Cd4HgS4Te (No. 44) by HSE06 => longest distance from S to its first shell of neighbours 2.578 Å
GaInLi2Mg2O6 (No. 5) by r2SCAN => volume 10 Å³ per atom
LiNa2O4P (No. 121) by AM05 => hole mass (harmonic mean over directions) 3.551 m_e
MoNi3 (No. 194) by MACE-MPA-0 (machine-learned potential) (remark: without LO-TO splitting) => top optical phonon 212 cm⁻¹
GaNTi3 (No. 221) by HISS => density of states within about 0.4 eV of the Fermi level 0.730 states/eV per atom, highest zone-centre vibration of the computed cell 670.0 cm⁻¹
MoNbSeTe3 (No. 156), (0001) plane strained biaxially by -1.5% by PBEsol+DMFT => largest lasting moment of a d shell in the paramagnet 0.282 μB, largest instantaneous moment of a d shell 1.780 μB, mass enhancement of the quasiparticles 1.166
SSc2Te (No. 160), (11-20) plane strained biaxially by -2% by PBEsol => lowest optical phonon at the zone centre (negative if imaginary) 152.4 cm⁻¹
Mo2Se6Ti (No. 156), (0001) plane strained biaxially by -1% by rVV10 => volume 21 Å³ per atom
B2C2Y (No. 127), at the lattice parameters of LaB2C2 by PBEsol => resistivity from phonons at 300 K (in the basal plane) 27.41 μΩ cm, resistivity from phonons at 300 K (along c) 32.52 μΩ cm, electron-phonon coupling constant λ 0.701, electrons' mean free path at 300 K 5.698 nm [measured: unstrained B2C2Y (P4/mbm): electron–phonon coupling constant 0.4 (polycrystal, by McMillan's formula, McMillan formula with Tc = 1.0 K)]
TaTe4 (P4/mcc), +3.38% shear strain between [110] and [001] by PET-OMat-S (machine-learned potential) => energy relative to the unstrained cell 1.030 meV/atom, shear stress 0.312 GPa
Pb3CdSnS5 (R3m) by r2SCAN => lowest optical phonon at the zone centre (negative if imaginary) 25.85 cm⁻¹
BeCd2HgTe4 (I-42m) by PBEsol => hole mass (harmonic mean over directions) 0.161 m_e, shear modulus (Hill average) 18.31 GPa, Young's modulus (Hill average) 48.44 GPa, elastic constant C11 60.84 GPa, elastic constant C12 37.60 GPa, elastic constant C13 37.74 GPa
cubic CdO2 (No. 205) by DD-r2SCANH => theoretical smallest direct gap 3.983 eV
ClNaO2 (No. 15), +1% uniaxial strain parallel to [001] by MACE-MPA-0 (machine-learned potential) => energy relative to the unstrained cell 0.183 meV/atom, uniaxial stress, positive in tension 0.370 GPa
CoPdSi2 (No. 26) by PBEsol => bulk modulus 189 GPa
InSb-IV (No. 63), +1.2% uniaxial strain parallel to [001] by PBEsol (remark: without LO-TO splitting) => top optical phonon 134 cm⁻¹ [measured: unstrained InSb (F-43m): highest zone-centre phonon 179.5 cm⁻¹ (300 K, THz-TDS and far-FTIR reflectivity)]
La4TeSe3At4 (Cm) by PET-MAD-S 1.6+D3(BJ) (machine-learned potential) => volume 40 Å³ per atom
Co3PtN (Pm-3m), +1% biaxial strain in the (001) plane by r2SCAN => density 11.62 g/cm³, mean distance to the nearest neighbour 2.055 Å, shortest distance from Co to its first shell of neighbours 1.881 Å, longest distance from Co to its first shell of neighbours 1.914 Å, strain normal to the (001) plane -0.741 %
Ag3HfNaSe4 (No. 215) by PBEsol => hole mass (harmonic mean over directions) 0.602 m_e, shear modulus (Hill average) 10.27 GPa, Young's modulus (Hill average) 28.12 GPa, elastic constant C11 58.44 GPa, elastic constant C12 24.45 GPa
HfSSe (No. 156), (0001) plane strained biaxially by +2% by r2SCAN+D3(BJ) => strain normal to the (0001) plane -0.916 %
CdPbSe2 (P4/mmm) by LDA (remark: doubtful: it includes the strain energy of another functional's geometry) => energy of mixing from PbSe and CdSe in the Fm-3m structure 56.66 meV/atom
CuIr2Ta (No. 139), (001) plane strained biaxially by +0.8% by PET-MAD-S 1.6 (machine-learned potential) => energy relative to the unstrained cell 1.205 meV/atom, mean in-plane stress, positive in tension 1.726 GPa
AgSe2Zr (No. 164) by r2SCAN-L => volume 22 Å³ per atom
GeMg4Mn4Si3 (No. 107), +1.5% uniaxial strain parallel to [110] by r2SCAN (remark: not the ground state; doubtful: the cells may be in different spin or electronic states, so their differences needn't come from the stated change) => mean transverse strain 1.282 %